Simulation summary

BaSrHfSnO6 in F-43m, #216 by DFT-HSE06 -> computed direct gap E_g^dir 5.81 eV
NaVO3 in P4mm, #99 by DFT-HSE06 -> computed direct gap E_g^dir 2.31 eV [measured: NaVO3 (C2/c): band gap = 3.1 eV (powder, 295 K, diffuse reflectance)]
ScSbO4 in I41md, #109 by DFT-HSE06 -> computed direct gap E_g^dir 3.03 eV, computed electronic band gap E_g with SOC included 3.04 eV
BaSr3Be4F16 in P1 by DFT-HSE06 -> computed direct gap E_g^dir 9.96 eV
Na2Ba3Bi2Zn2Zr2O7 in I4/mmm, #139 by DFT-HSE06 -> computed direct gap E_g^dir 0.65 eV
Li3Mg3SbAs2 in Imm2 by DFT-HSE06 -> computed direct gap E_g^dir 1.71 eV, computed electronic band gap E_g with SOC included 1.55 eV
tetragonal BiOBr in P4/nmm, #129 by DFT-HSE06 -> computed direct gap E_g^dir 3.34 eV, computed electronic band gap E_g with SOC included 2.71 eV [measured: smallest direct gap = 3.0 eV (293 K, optical absorption), band gap = 2.8 eV]
Ag2Al2SeS3 in C2, #5 by DFT-HSE06 -> computed direct gap E_g^dir 2.90 eV, computed electronic band gap E_g with SOC included 2.88 eV, crystal density 4.16 g/cm3, decomposition energy (negative if stable) 4 meV/atom
Ag3Al5S9 in P21, #4 by DFT-HSE06 -> computed direct gap E_g^dir 3.04 eV
Gd4TiO4Se4 in C2/m, #12 by DFT-HSE06 -> computed direct gap E_g^dir 1.40 eV [measured: band gap = 0.38 eV (polycrystal, transport gap)]
SrLu2Ga2OS6 in P312, #149 by DFT-HSE06 -> computed direct gap E_g^dir 3.24 eV
PdS2 in Fd-3m by DFT-HSE06 -> computed direct gap E_g^dir 1.56 eV